Computed values

Q: What does r²SCAN give for Ag₂Fe₄S₇ (C2)?
A: The energy of formation is -0.46 eV per atom.

Task: estimate the the RPA on formation and cohesion (on PBEsol's orbitals) result for Sr₂ZnN₂ (I4/mmm).
Answer: cohesive energy by the RPA 3.38 eV per atom and formation energy by the RPA -0.64 eV per atom

Experimentally, LiCrO2 (R-3m) has a volume of 8.76 Å³/atom (diffraction).
Task: estimate the GGA-PBE result for layered LiCrO₂ (R3̄m).
Answer: volume 8.8 Å³ per atom

Experimentally, IrSbTe (pyrite type, P213) has a density of 11.2 g/cm³ (298 K, ordered, X-ray density).
Task: estimate the GGA-PBE result for IrSbTe (P2₁3) (non-spin-polarized).
Answer: density 10.76 g/cm³ and cohesive energy 4.54 eV/atom

Task: estimate the r2SCAN+U result for NiMnVO4 (Imma).
Answer: largest atomic moment 3.98 μB, magnetisation 0.00 T and lead of parallel spins over the best other order -11 meV per magnetic atom

Task: estimate the HSE result for Cs₂Se (P4/nmm).
Answer: calculated least direct gap 2.81 eV

Q: What does GGA-PBE give for KYTe₂ (R3̄m)?
A: The energy of formation is -1.42 eV per atom.

Task: estimate the r2SCAN+rVV10 result for CaMgP2Se6 (R-3).
Answer: volume 25.4 Å³ per atom

Task: estimate the r2SCAN+rVV10 result for AgMgRhBr₆ (Fdd2).
Answer: density 5.01 g/cm³, energy above competing phases 44 meV/atom and cohesive energy 3.06 eV/atom

Q: What does r2SCAN+rVV10 give for ZnAl₄TcS₈ (R3̄m)?
A: The density is 3.52 g/cm³, the energy above competing phases is 59 meV/atom, the cohesive energy is 4.50 eV/atom and the states at Fermi level is 0.20 per eV per atom.

Q: What does r2SCAN+rVV10 give for Li₅AuBi₂ (I4̄2d)?
A: The bulk modulus is 35 GPa.

Task: estimate the PBE linear response, Monte Carlo result for Mn₂BiSb (P3̄m1) (transition: Curie).
Answer: Curie temperature by linear response 674 K

Task: estimate the DFT (HSE06) result for NiInF₃ (Pm3̄m) (start: HSE06).
Answer: band gap of the HSE06 run from which G0W0 starts 3.05 eV

Task: estimate the r²SCAN result for Ca₂H(BH₄)₃ (I4̄m2).
Answer: net moment 0.00 μB per atom

Q: What does GGA-PBE give for double perovskite Ba₂GdNbO₆ (I4/m)?
A: The largest atomic moment is 6.78 μB, the magnetisation is 0.52 T and the lead of parallel spins over the best other order is 0.0 meV per magnetic atom.

Q: What does r2SCAN+rVV10 give for MoCl₃ (Pmmn)?
A: The largest atomic moment is 1.75 μB and the magnetisation is 0.00 T.